Formula, Symmetry, Case, Method, Result, expt.
InAlP2, #156, -, GFN1-xTB (tight binding), atomic volume 23.9 Å³/atom, -
GeAsSe, #52, -, rev-vdW-DF2, atomic volume 25.9 Å³/atom, volume 24.94 Å³/atom (diffraction)
Sr2ScIn3O8, #166, -, r2SCAN meta-GGA, atomic volume 14.9 Å³/atom, -
PbSnS2, #38, biaxially strained by +0.5% in the (001) plane, r²SCAN+rVV10, average electron effective mass 0.22 m0, -
CaZnPH, R-3m, -, HSE06 hybrid DFT, calculated band-gap energy 1.45 eV, -
TaTiW2, #225, -, vdW-DF2, lowest ω_opt(Γ) (< 0 if imaginary) 128.9 cm^-1, -
Cd2SnGeAs4, #5, -, DFT (PBEsol), atomic volume 26.4 Å³/atom, -
TaWSSe3, #164, under 6 GPa, r²SCAN+D3(BJ), lattice parameter a 3.279 Å; cell length c 24.27 Å; mass per unit volume 9.314 g/cm3; average nearest-neighbor distance 2.496 Å; shortest W–neighbor distance in the first coordination shell 2.413 Å; distance from tungsten to the furthest atom in its first coordination sphere 2.521 Å, -
Cd3In, #221, "(001) plane strained biaxially by +2.4%, remaining dimensions unchanged", HSE06 hybrid DFT, density of electronic states g(E) within roughly 0.2 eV on either side of the Fermi level 0.311 states/eV per atom; mean magnitude of the group velocity on the Fermi surface 15.88 10⁵ m/s, -
BaMgO2, #123, -, RPA@r²SCAN, enthalpy of formation -2.27 eV per atom, -
Ta7Ni6, #166, -, vdW-DF3-opt1, atomic volume 14.1 Å³/atom, -
ZrPdAuIn, #216, biaxially strained by +1% in the (111) plane, DFT (PBEsol), density of electronic states g(E) within roughly 0.2 eV on either side of the Fermi level 0.443 states/eV per atom; mean magnitude of the group velocity on the Fermi surface 5.721 10⁵ m/s; strain-induced change in total energy 2.650 meV/atom; average in-plane stress (tensile positive) 2.524 GPa, -
YbPt5, Cm, -, DFT (PBEsol), shortest Pt–neighbor distance in the first coordination shell 2.616 Å; distance from platinum to the furthest atom in its first coordination sphere 3.298 Å, -
In5GaN5As, Cm, -2% biaxial strain in the (001) plane, GFN1-xTB (tight binding), strain-induced change in total energy 4.548 meV/atom; average in-plane stress (tensile positive) -2.067 GPa, -
FeRh4ZnIn2, #123, -, rVV10, lowest ω_opt(Γ) (< 0 if imaginary) 78.52 cm^-1, -
ZrTa2CrC4, R3m, -, MACE-MPA-0 (machine-learned potential), compression modulus 304 GPa, -
Zr4HfTaMo2C8, C2/m, -, DFT (PBEsol), atomic volume 11.7 Å³/atom, -
V3CrAl2C2, #156, -, PBEsol+DMFT, long-time d-shell moment in the paramagnet (maximum over sites) 0.262 Bohr magnetons; instantaneous d-shell moment (maximum over sites) 1.929 Bohr magnetons; mass enhancement m*/m 1.232, -
Sc4Co3, #166, -, HSE06 hybrid DFT, enthalpy of formation -0.06 eV per atom, -
Y4BiSbS4, P4/mmm, -, HSE06 hybrid DFT, calculated band-gap energy 0.00 eV, -
Mg3Al2O6, #160, -, HSE06 hybrid DFT, calculated band-gap energy 5.44 eV, -
TiMoReS6, #8, -, HSE06 hybrid DFT, calculated band-gap energy 0.00 eV, -
Nd3FeSn, #221, constrained to the Sc3FeSn lattice, PBEsol+SOC, net spin moment 1.89 μ_B/atom, -
skutterudite LaRu4Sb12, -, -, r²SCAN+rVV10, density of electronic states g(E) within roughly 0.4 eV on either side of the Fermi level 0.496 states/eV per atom, -